- TaVMoC2 [R3m], +4.5% uniaxial strain along [1-100]: DFT-PBE density of states within about 0.2 eV of the Fermi level 0.661 states/eV per atom, energy relative to the unstrained cell 23.06 meV/atom, uniaxial stress, positive in tension 14.13 GPa
- NbWGe2Si2 [Cm]: revPBE density of states within about 0.2 eV of the Fermi level 0.270 states/eV per atom
- hafnium indium carbide MAX phase, +1.2% uniaxial strain along [1-100]: DFT (LDA) density of states within about 0.2 eV of the Fermi level 0.250 states/eV per atom
- TaZr [P3̄m1]: DFT-PBE density of states within about 0.2 eV of the Fermi level 1.506 states/eV per atom, mean Fermi velocity 2.946 10⁵ m/s
- Sn₂CGe [P3m1]: DFT (LDA) (remark: doubtful) density of states within about 0.2 eV of the Fermi level 0.202 states/eV per atom
- PbSiP2 [P3m1], -1.5% biaxial strain in the (0001) plane: DFT (LDA) density of states within about 0.2 eV of the Fermi level 0.125 states/eV per atom
- TiMoB₂ [I4₁md], on the lattice of MoMnB2: DFT (LDA) density of states within about 0.2 eV of the Fermi level 0.213 states/eV per atom
- WN (tungsten mononitride) [P6₃/mmc], -4.5% biaxial strain in the (0001) plane, other dimensions held: DFT-PBE density of states within about 0.2 eV of the Fermi level 0.315 states/eV per atom, energy relative to the unstrained cell 136.1 meV/atom, mean in-plane stress, positive in tension -52.44 GPa
- Al₂NbTi [Pmmm], at 3 GPa: DFT-PBEsol density of states within about 0.2 eV of the Fermi level 0.659 states/eV per atom
- NdCd [Pm-3m], +2% biaxial strain in the (110) plane: DFT-PBEsol density of states within about 0.2 eV of the Fermi level 4.179 states/eV per atom, mean Fermi velocity 0.928 10⁵ m/s, spin polarisation near the Fermi level 85.93 %, largest spin moment on one atom 3.260 μB, energy relative to the unstrained cell 5.607 meV/atom, mean in-plane stress, positive in tension 1.690 GPa
- PtRu [P6̄m2], at 2 GPa: rev-vdW-DF2 density of states within about 0.2 eV of the Fermi level 1.409 states/eV per atom, mean Fermi velocity 3.570 10⁵ m/s
- Al₄NPSb₂ [R3m], at 1 GPa: DFT-r2SCAN density of states within about 0.2 eV of the Fermi level 0.095 states/eV per atom
- Sn₂CuAg₅ [Pmm2], +1.5% biaxial strain in the (001) plane: DFT-PBE density of states within about 0.2 eV of the Fermi level 0.250 states/eV per atom
- WTiC [P3m1], -2% biaxial strain in the (10-10) plane: DFT-r2SCAN density of states within about 0.2 eV of the Fermi level 0.261 states/eV per atom, mean Fermi velocity 2.436 10⁵ m/s, energy relative to the unstrained cell 16.34 meV/atom, mean in-plane stress, positive in tension -10.51 GPa
- NiPt [P4/nmm], on the lattice of RuNi: DFT-r2SCAN density of states within about 0.2 eV of the Fermi level 0.932 states/eV per atom, mean Fermi velocity 3.771 10⁵ m/s, spin polarisation near the Fermi level -53.72 %, largest spin moment on one atom 0.804 μB; vs expt.: unstrained Ni0.5Pt0.5 (alloy, Fm-3m): ordered moment 0.28 μB (for Ni, magnetic diffuse neutron scattering)
- HfZrNbN3 [I4mm]: DFT-PBEsol (remark: doubtful: the average over energy may be far from the value at the Fermi level itself, and can even change the other way) density of states within about 0.2 eV of the Fermi level 0.360 states/eV per atom
- rutile niobium(IV) oxide [P4₂/mnm], at 12 GPa: optB88-vdW density of states within about 0.2 eV of the Fermi level 0.446 states/eV per atom
- ZnSnS₂ [P4/mmm]: vdW-DF-C09 density of states within about 0.2 eV of the Fermi level 0.207 states/eV per atom
- V₂Ti₃CN₄ [R3̄m], +1.2% uniaxial strain along [11-20]: DFT (LDA) density of states within about 0.2 eV of the Fermi level 0.490 states/eV per atom, energy relative to the unstrained cell 1.914 meV/atom, uniaxial stress, positive in tension 5.817 GPa
- Cu₂SrGe₂ [I4/mmm], on the lattice of LaCu2Ge2: DFT-PBE density of states within about 0.2 eV of the Fermi level 0.315 states/eV per atom
- Au₂Hf [I4/mmm], at 8 GPa: DFT-PBEsol density of states within about 0.2 eV of the Fermi level 0.449 states/eV per atom, mean Fermi velocity 3.053 10⁵ m/s
- Zr₂CSn MAX phase [P6₃/mmc]: SCAN density of states within about 0.2 eV of the Fermi level 0.372 states/eV per atom
- AuIn₂P₃ [P3m1]: DFT-PBEsol density of states within about 0.2 eV of the Fermi level 0.494 states/eV per atom, shear modulus (Hill average) 13.00 GPa, Young's modulus (Hill average) 36.85 GPa, elastic constant C11 115.8 GPa, elastic constant C12 65.60 GPa, elastic constant C13 52.66 GPa
- Cu₃Ru [Fm3̄m]: DFT-r2SCAN density of states within about 0.2 eV of the Fermi level 0.742 states/eV per atom, mean Fermi velocity 2.613 10⁵ m/s, spin polarisation near the Fermi level -66.29 %, largest spin moment on one atom 1.520 μB